Calculated properties

Ru2Ni2Cu (I4/mmm), (110) surface, 3.7 Å film
functional: HSE06
theoretical band gap E_g: 0.00 eV

orthorhombic ordered Hg₀.₄Zn₀.₆S (Imm2, #44), (100) surface, film thickness 3.9 Å
functional: r²SCAN+rVV10
theoretical band gap E_g: 2.34 eV

zinc-blende CdTe (F-43m)
functional: GLLB-SC
theoretical band gap E_g: 1.33 eV
experimental value: band gap = 1.45 eV (cubic)

fluorite-type PtSn₂ (Fm3̄m, #225), (311) surface, film thickness 3.9 Å
functional: r²SCAN
theoretical band gap E_g: 0.00 eV

HfNb2Se6 (C2/m)
functional: HISS
theoretical band gap E_g: 0.00 eV

monoclinic AgSbSe₃ (C2/m, #12), (100) surface, film thickness 6.8 Å
functional: r²SCAN
theoretical band gap E_g: 0.00 eV

orthorhombic ordered InP₀.₂₅As₀.₂₅Sb₀.₅ (Amm2, #38)
functional: PBEsol
theoretical band gap E_g: 0.00 eV

orthorhombic ZnSbI (Cmcm, #63), nanosheet, 1 layer thick
functional: TASK
theoretical band gap E_g: 1.44 eV

Ca5RhPd4 (P4/mmm), (101) surface, 10.3 Å film
functional: r²SCAN
theoretical band gap E_g: 0.00 eV

monoclinic ordered LaP₀.₈Sb₀.₂ (C2/m, #12), (100) surface, film thickness 12.4 Å
functional: OFR2
theoretical band gap E_g: 0.00 eV

CaZrIr2 (P4/mmm)
functional: PBEsol
theoretical band gap E_g: 0.00 eV

ScTiSi, (001) film, about 7 Å thick (on the ordered crystal's own axes)
functional: HSE06
theoretical band gap E_g: 0.00 eV

monoclinic Mg₃Pb₄Se₇ (C2/m, #12)
functional: HSE06
theoretical band gap E_g: 1.27 eV

orthorhombic Ir₂Ni (Immm, #71)
functional: HSE06
theoretical band gap E_g: 0.00 eV

orthorhombic PtS₂ (Pbca, #61), nanosheet, 2 ML
functional: HSE06
theoretical band gap E_g: 2.57 eV
experimental value: PtS2 (1T layered, P-3m1): band gap = 1.03 eV (few layers, film, 3.8 nm, 77 K, STS)

monoclinic ordered Mg₀.₅Cd₀.₅S₀.₇₅Se₀.₂₅ (Cm, #8), (010) surface, film thickness 8.2 Å
functional: HSE06
theoretical band gap E_g: 3.27 eV

trigonal Ta₅Mo (P3̄m1, #164), (101̄0) surface, film thickness 15.9 Å
functional: LDA
theoretical band gap E_g: 0.00 eV

orthorhombic La₂OS₂ (Cmc2₁, #36), (010) surface, film thickness 15.3 Å
functional: HSE06
theoretical band gap E_g: 2.91 eV

trigonal Ag₂TeI₆ (P3̄1m, #162)
functional: HSE06+D3
theoretical band gap E_g: 2.11 eV

Ba6Zn2HgIn3 (Immm)
functional: HSE06
theoretical band gap E_g: 0.00 eV

orthorhombic Zn₆Te₅Se (I222, #23)
functional: HSE06
theoretical band gap E_g: 1.31 eV

monoclinic Mg₂YGa₄ (C2/c, #15), (100) surface, film thickness 8.1 Å
functional: HISS
theoretical band gap E_g: 0.00 eV

hexagonal LaHBr₂ (P6₃/mmc, #194), nanosheet, 2 ML
functional: HSE06+D3
theoretical band gap E_g: 5.11 eV

tetragonal Pt₄Pd₄Bi (I4/mmm, #139), (100) surface, film thickness 12.7 Å
functional: HISS
theoretical band gap E_g: 0.00 eV